Simulation summary

## tetragonal ordered Sr0.5Ca0.5WO4 (I-4, no. 82)
GGA-PBE results
volume per atom: 14.3 Å3/atom

## InGa3P2As2 (Fmm2)
GGA-PBE results
volume per atom: 23.6 Å3/atom

## monoclinic In6Te3Se2S (Cm, no. 8)
PBE+D3(BJ) results
volume per atom: 31.4 Å3/atom

## Fe6Co5Ni (Cmmm)
EAM (force field) results
volume per atom: 11.4 Å3/atom

## monoclinic TiNb2Co4Al5 (Pm, no. 6)
GGA-PBEsol results
volume per atom: 13.5 Å3/atom

## beta-tin-type indium monoantimonide (I-4m2, no. 119)
PET-MAD-S 1.6 (machine-learned potential) results
volume per atom: 27.5 Å3/atom
observed: InSb (F-43m): volume 33.85 Å³/atom (diffraction)

## hexagonal ordered Ge0.5Si0.5C (P-6m2, no. 187)
GFN1-xTB (tight binding) results
remark: doubtful: it relaxed to a cell whose proportions differ from the given one's by over 8%
volume per atom: 18.2 Å3/atom

## monoclinic ordered Zr0.5Ti0.5O2 (C2/m, no. 12)
r²SCAN results
volume per atom: 13.3 Å3/atom

## monoclinic Hf6Al2CN (C2/m, no. 12)
GGA-PBEsol results
volume per atom: 16.7 Å3/atom

## monoclinic Mg6CoNi2 (P2, no. 3)
EAM (force field) results
remark: doubtful: it relaxed to a cell whose proportions differ from the given one's by over 8%
volume per atom: 19.2 Å3/atom

## MgNb2O6 (P-421m)
GGA-PBE results
volume per atom: 11.8 Å3/atom
observed: MgNb2O6 (Pbcn): volume 11.31 Å³/atom (diffraction)

## tetragonal ordered Si0.5Ge2.5N4 (I-4, no. 82)
PET-OMat-S+D3(BJ) (machine-learned potential) results
volume per atom: 11.1 Å3/atom

## trigonal SrMg2FeH8 (P-3m1, no. 164)
MACE-MPA-0 (machine-learned potential) results
volume per atom: 9.6 Å3/atom

## rhombohedral ordered InP0.5Sb0.5 (R3m, no. 160)
GGA-PBE results
volume per atom: 31.4 Å3/atom

## cubic Cs3TeH (Pm-3m, no. 221)
GGA-PBEsol results
volume per atom: 38.5 Å3/atom

## HfZr2TiNbN5 (Imm2)
GGA-PBEsol results
volume per atom: 11.0 Å3/atom

## zinc-blende SiGe (F-43m)
GFN1-xTB (tight binding) results
volume per atom: 23.1 Å3/atom

## tetragonal Mg2SnZrO6 (I4/m, no. 87)
r²SCAN results
volume per atom: 12.1 Å3/atom

## orthorhombic ordered ZnS0.4Se0.4Te0.2 (Imm2, no. 44)
GGA-PBEsol results
volume per atom: 22.1 Å3/atom

## wurtzite InP (P63mc)
LDA results
volume per atom: 24.7 Å3/atom
observed: InP (F-43m): volume 25.41 Å³/atom (diffraction)

## hexagonal Y4P2Se3 (P-6m2, no. 187)
LDA results
volume per atom: 25.3 Å3/atom

## rhombohedral ordered BePbAs0.5P1.5 (R3m, no. 160)
r²SCAN results
volume per atom: 21.8 Å3/atom

## hexagonal Al2B2PN3 (P-6m2, no. 187)
LDA results
volume per atom: 11.4 Å3/atom

## monoclinic In3Al2N2As3 (Cm, no. 8)
GGA-PBE results
volume per atom: 20.4 Å3/atom